Formula, Space group, Case, experimental value, Method, Remark, Result
Li2TaSbN4, C2/m, -, -, DFT (LDA), -, effective mass of electrons 0.77 mₑ
CdHgCl2Br2, P21/m, P21/m order with 67% unlike pairs, -, HSEsol, -, theoretical electronic band gap 3.0 eV
ditantalum silicide, I4/mcm, +1% isotropic strain within the (001) plane, -, DFT-PBE, -, mean density of states in a window of roughly ±0.2 eV centred on EF 0.561 states/eV per atom
In2GaAl4P7, Imm2, -, -, LAK, doubtful: it includes the strain energy of another functional's geometry, heat of formation -0.6 eV/atom
Mg2Cl3Br, P3m1, -, -, PBE0@PBE, -, theoretical electronic band gap 6.6 eV
2H-gallium antimonide, -, -1.5% uniaxial strain parallel to [11-20], -, PW91, "doubtful: differences from other cells or methods may come from unequal k-meshes, smearings or other settings", lowest q = 0 optical phonon frequency ν_opt (minus sign if imaginary) 38.58 cm⁻¹
half-Heusler IrMnSb, -, +2.25% isotropic strain within the (111) plane, "unstrained IrMnSb (C1_b half-Heusler, F-43m): saturation moment per atom 1.27 μB", rSCAN, -, magnetic moment per atom 1.1 μB/atom
rock-salt HfC, Fm-3m, -, -, DFT-r2SCAN, -, volume 12 Å³/atom
ScAl7N8, Cm, under +3% shear between [100] and [001], -, DFT-PBEsol, -, theoretical minimum direct band gap 3.895 eV
YHfZr3AlN2, P3m1, -, -, MACE-MPA-0 (machine-learned potential), -, volume 18 Å³/atom
HfSnS4, C2/m, -, -, DFT (LDA), -, heat of formation -1.2 eV/atom
Sn2Si4C3Ge3, Cm, +2.4% isotropic strain within the (010) plane, -, PET-OMat-S (machine-learned potential), -, volume 18 Å³/atom
Sc2Al3BN6, P3m1, -, -, DFT-r2SCAN, -, theoretical minimum direct band gap 2.565 eV
Au4GaSn, R3, -, -, WC, doubtful: it includes the strain energy of another functional's geometry, heat of formation 0.0 eV/atom
SrAgSeBr, P4/nmm, -, -, DFT-PBE, -, heat of formation -1.2 eV/atom
ε-Ti2N, P42/mnm, -, formation enthalpy -397.4 kJ/mol (handbook value quoted as experimental), rSCAN, doubtful: it includes the strain energy of another functional's geometry, heat of formation -1.5 eV/atom
Zn2Cr2SiO7, P-421m, -, -, PBE+U, -, heat of formation -2.1 eV/atom
PbMg2SeTe2, Imm2, -, -, DFT-PBEsol, doubtful, effective mass of electrons 0.52 mₑ
MoWS3Se, P3m1, -, -, DFT-PBEsol, doubtful: it includes the strain energy of another functional's geometry, heat of formation -0.9 eV/atom
Ge2ScGaTe5, P3m1, -, -, DFT (LDA), -, mean density of states in a window of roughly ±0.2 eV centred on EF 0.369 states/eV per atom
YRu3Si2, P6/mmm, -3% isotropic strain within the (10-10) plane, -, DFT-PBEsol, -, strain energy per atom 31.34 meV/atom; mean in-plane normal stress in the tension-positive convention -10.96 GPa
TaTiSe2Te2, P3m1, -, -, rev-vdW-DF2, -, volumetric mass density 7.178 g/cm³; ⟨dNN⟩ 2.656 Å; lattice constant a 3.576 Å; c-axis length 13.41 Å; average distance from the Ta site to its 6 nearest neighbors 2.711 Å
In2GaAlO6, P-6m2, +1.6% uniaxial strain parallel to [0001], -, DFT-PBE, without LO-TO splitting, ω_max(Γ) 667 cm⁻¹
Ba4CoMoO8, Cmmm, -, -, PBE+U, -, volume 16 Å³/atom